[MACE-MPA-0 (machine-learned potential)] Nb3MoRu2 in P4/mmm: volume = 16.4 Å³ per atom
[PBEsol] Pt2Si3 (platinum silicide) in P6_3/mmc, +1% uniaxial strain along [11-20]: density of states within about 0.2 eV of the Fermi level = 0.289 states/eV per atom, energy relative to the unstrained cell = 0.463 meV/atom, uniaxial stress, positive in tension = 0.987 GPa
[r²SCAN] Sr2SnS3 in C2/c: hole mass (harmonic mean over directions) = 0.899 m_e, energy relative to the Immm order = 0.264 meV/atom
[RPA@r2SCAN] TiRu2MoN4 (titanium ruthenium molybdenum nitride) in P3m1: formation energy = -0.07 eV per atom
[MACE-MPA-0 (machine-learned potential)] Ti-Mo-Mn compound TiMoMn4 in F-43m, +1.6% biaxial strain in the (001) plane: energy relative to the unstrained cell = 4.591 meV/atom, mean in-plane stress, positive in tension = 3.610 GPa
[r²SCAN] Pd-Pt-Sn compound PdPt6Sn4 in P3m1 (remark: doubtful: it includes the strain energy of another functional's geometry): formation energy = -0.37 eV per atom
[revTPSS] PbAs (lead arsenide) in C2/m: density of states within about 0.4 eV of the Fermi level = 0.241 states/eV per atom
[PET-OMAD-S (machine-learned potential)] GaAl4P4Bi in R3m: shear modulus (Hill average) = 32.29 GPa, Young's modulus (Hill average) = 84.11 GPa, elastic constant C11 = 117.0 GPa, elastic constant C12 = 53.45 GPa, elastic constant C13 = 40.28 GPa, elastic constant C33 = 136.5 GPa
[WC] L12 TiIr3 in Pm-3m, at 8 GPa: volume = 13.8 Å³ per atom [experiment: TiIr3 (Pm-3m) at ambient pressure: volume = 14.36 Å³/atom (diffraction)]
[HSEsol] Sn4ZnSeTe4 in R3m, on the lattice of Pb4ZnSeTe4 (remark: doubtful: a control may not isolate what it is meant to, or may not be quite as described): calculated band gap = 0.42 eV
[PBEsol] ZrSnS4 in P-4m2, -2% uniaxial strain along [001]: volume = 22.8 Å³ per atom
[r²SCAN] Pb3ZnSSe3 in Cm: volume = 28.5 Å³ per atom
[r²SCAN] ordered Cd0.4Zn0.6S0.6Se0.4 in R3m (remark: doubtful: it includes the strain energy of another functional's geometry): formation energy = -0.84 eV per atom
[rev-vdW-DF2] Ba2SOCl2 in C2: mean electron effective mass = 1.03 electron masses
[rev-vdW-DF2] TaNb2ZrS8 in P-6m2: density of states within about 0.4 eV of the Fermi level = 0.576 states/eV per atom
[SevenNet-l3i5 (machine-learned potential)] Nb3WCo2Ge3 (niobium tungsten cobalt germanide) in Amm2 (remark: without LO-TO splitting): highest zone-center phonon frequency = 284 cm⁻¹
[LDA] Ta-V-Fe compound Ta2VFe3 in R-3m, +4.5% biaxial strain in the (0001) plane, other dimensions held: density of states within about 0.2 eV of the Fermi level = 1.431 states/eV per atom, largest spin moment on one atom = 0.000 μB
[PBEsol] W-Cu compound W6Cu7 in R-3m, +3% uniaxial strain along [1-100]: density of states within about 0.4 eV of the Fermi level = 0.693 states/eV per atom, energy relative to the unstrained cell = 6.965 meV/atom, uniaxial stress, positive in tension = 6.357 GPa
[r²SCAN] V-Fe-Zn-Cu compound V4Fe4Zn3Cu in I4mm (remark: doubtful): density of states within about 0.4 eV of the Fermi level = 0.630 states/eV per atom, spin polarisation near the Fermi level = -25.02 %, largest spin moment on one atom = 2.165 μB
[PBEsol] AgMnO2 in P-1: elastic Debye temperature = 334.3 K
[WC] CaCoGe (calcium cobalt germanide) in P4/nmm, at 3 GPa: calculated band gap = 0.00 eV
[PBEsol] ordered Mg0.25Cd0.25Zn0.5O in R3m: mean electron effective mass = 0.13 electron masses
[r2SCAN+D3(BJ)] C2H6N4O2 in P2_1/c: calculated band gap = 3.05 eV
[HSE06] CaSc2O4 (calcium scandium oxide) in Pnma, +3% uniaxial strain along [010]: calculated smallest direct gap = 5.210 eV
[TM] MnGa2BiO8 (manganese gallium bismuth oxide) in Cmmm, on the lattice of MnGa2SbO8: density of states within about 0.4 eV of the Fermi level = 0.223 states/eV per atom, spin polarisation near the Fermi level = 78.59 %, largest spin moment on one atom = 2.268 μB
[rSCAN] Mo in Fm-3m: density of states within about 0.2 eV of the Fermi level = 1.206 states/eV per atom, mean Fermi velocity = 5.606 10⁵ m/s
[r²SCAN] In5N2As2Sb in R3m, +1% uniaxial strain along [0001]: volume = 24.2 Å³ per atom
[SOGGA11] M-type LuTaO4 in C2/c, -1% biaxial strain in the (001) plane: calculated band gap = 4.32 eV
[r2SCAN+rVV10] ordered MoTiS1.5Te2.5 in P3m1: density = 6.049 g/cm³, mean distance to the nearest neighbour = 2.592 Å, lattice constant a = 3.475 Å, lattice constant c = 26.83 Å
[PBEsol+SOC] Nb2MnFeIr2Al2 in P-4m2, +0.75% biaxial strain in the (001) plane: density of states within about 0.2 eV of the Fermi level = 0.281 states/eV per atom, largest spin moment on one atom = 1.212 μB, largest orbital moment on one atom, in size = 0.014 μB
[PBEsol] KIn3P2Te2 in P-4m2 (remark: without LO-TO splitting): highest zone-center phonon frequency = 305 cm⁻¹
[WC] V2PdAuNi8 in P-4m2: density of states within about 0.4 eV of the Fermi level = 1.034 states/eV per atom